| compound | symmetry | system | theory | remark | result | experiment |
|---|---|---|---|---|---|---|
| La2CrFeO6 (lanthanum chromium iron oxide) | P4/mmm, #123 | - | PBE | not the ground state | unit-cell edge length a 3.855 Å; cell length c 7.897 Å; theoretical density 6.817 g cm⁻³; nearest-neighbor distance averaged over all atoms 2.091 Å | - |
| Ba2MnCdO4 (barium manganese cadmium oxide) | P4/mmm, #123 | +1.2% biaxial strain parallel to (001) | PBEsol | - | unit-cell edge length a 3.899 Å; cell length c 9.068 Å; theoretical density 6.096 g cm⁻³; nearest-neighbor distance averaged over all atoms 2.215 Å; minimum first-shell distance around O 1.921 Å; maximum distance from O to its first-shell neighbors 1.949 Å | - |
| Ga4PAs3 | Pm, #6 | under 0.5 GPa | PBEsol | - | unit-cell edge length a 6.494 Å; lattice parameter b 3.941 Å; cell length c 6.823 Å; theoretical density 5.084 g cm⁻³; nearest-neighbor distance averaged over all atoms 2.398 Å; minimum first-shell distance around As 2.424 Å | - |
| Te2As2S | C2/m, #12 | +2.4% biaxial strain parallel to (100) | PBE+D3(BJ) | - | unit-cell edge length a 13.20 Å; lattice parameter b 3.959 Å; cell length c 9.871 Å; theoretical density 5.698 g cm⁻³; nearest-neighbor distance averaged over all atoms 2.637 Å; minimum first-shell distance around Te 2.695 Å | - |
| CrVO4-type PVO4 | Cmcm, #63 | -2.25% biaxial strain parallel to (001) | r²SCAN | - | unit-cell edge length a 5.107 Å; lattice parameter b 7.615 Å; cell length c 6.470 Å; theoretical density 3.852 g cm⁻³; nearest-neighbor distance averaged over all atoms 1.594 Å; minimum first-shell distance around O 1.514 Å | PVO4 (Cmcm): a = 5.232, b = 7.774, c = 6.285 Å (X-ray diffraction, on the paper's own axes) |
| intermetallic LaZn2 | P6/mmm, #191 | - | PBEsol | - | unit-cell edge length a 4.605 Å; cell length c 3.506 Å; theoretical density 6.953 g cm⁻³; nearest-neighbor distance averaged over all atoms 2.834 Å; minimum first-shell distance around La 3.185 Å; maximum distance from La to its first-shell neighbors 3.506 Å | - |
| intermetallic LiNi6Al6 | P6/mmm, #191 | - | PBE | - | unit-cell edge length a 4.917 Å; cell length c 8.116 Å | - |
| Sr2RuSnO6 (strontium ruthenium tin oxide) | C2/m, #12 | uniaxially strained by +1% along [001] | PBE | - | unit-cell edge length a 9.861 Å; lattice parameter b 5.662 Å; cell length c 5.829 Å; theoretical density 6.159 g cm⁻³; nearest-neighbor distance averaged over all atoms 2.124 Å; minimum first-shell distance around Sn 2.081 Å | - |
| Ge4P2BrCl | - | sheet, +6% uniaxial strain in its plane, at right angles to a shortest lattice vector | PBEsol | - | unit-cell edge length a 3.677 Å; lattice parameter b 4.694 Å; nearest-neighbor distance averaged over all atoms 2.463 Å; separation of the outermost nuclei along the surface normal 8.244 Å; minimum first-shell distance around P 2.403 Å; maximum distance from P to its first-shell neighbors 2.470 Å | - |
| Sc4InN5 (scandium indium nitride) | Immm, #71 | +0.75% biaxial strain parallel to (100) | PBEsol | - | unit-cell edge length a 3.186 Å; lattice parameter b 4.545 Å; cell length c 16.03 Å; theoretical density 5.217 g cm⁻³; nearest-neighbor distance averaged over all atoms 2.230 Å; minimum first-shell distance around N 2.202 Å | - |
| Ge4S3Se | R-3m, #166 | under 1.5 GPa | PBE | - | unit-cell edge length a 3.854 Å; cell length c 37.74 Å; theoretical density 4.778 g cm⁻³; nearest-neighbor distance averaged over all atoms 2.715 Å | - |
| Sc2InAlGaN5 | Cm, #8 | - | PBE | - | unit-cell edge length a 10.28 Å; lattice parameter b 3.113 Å; cell length c 7.729 Å; theoretical density 5.612 g cm⁻³; nearest-neighbor distance averaged over all atoms 2.106 Å; interaxial angle β in the conventional cell 117.3 ° | - |
| Co3Ni2Si10 | C2/m | +3% uniaxial strain along [010] | PBE | - | unit-cell edge length a 12.57 Å; lattice parameter b 3.914 Å; cell length c 9.258 Å; theoretical density 4.853 g cm⁻³; nearest-neighbor distance averaged over all atoms 2.311 Å; minimum first-shell distance around Ni 2.331 Å | - |
| WHfO4 (tungsten hafnium oxide) | P-421m, #113 | - | PBE | - | unit-cell edge length a 4.928 Å; cell length c 6.007 Å; theoretical density 9.707 g cm⁻³; nearest-neighbor distance averaged over all atoms 2.007 Å | - |
| Cs3V2CrF12 (cesium vanadium chromium fluoride) | Amm2, #38 | - | PBEsol | - | unit-cell edge length a 3.897 Å; lattice parameter b 16.60 Å; cell length c 9.569 Å; theoretical density 4.188 g cm⁻³; nearest-neighbor distance averaged over all atoms 2.097 Å | - |
| intermetallic Ni3In2Bi2 | C2/m, #12 | -1.2% biaxial strain parallel to (010) | PBEsol | - | unit-cell edge length a 12.40 Å; lattice parameter b 4.181 Å; cell length c 5.314 Å; theoretical density 10.43 g cm⁻³; nearest-neighbor distance averaged over all atoms 2.603 Å; minimum first-shell distance around Ni 2.569 Å | - |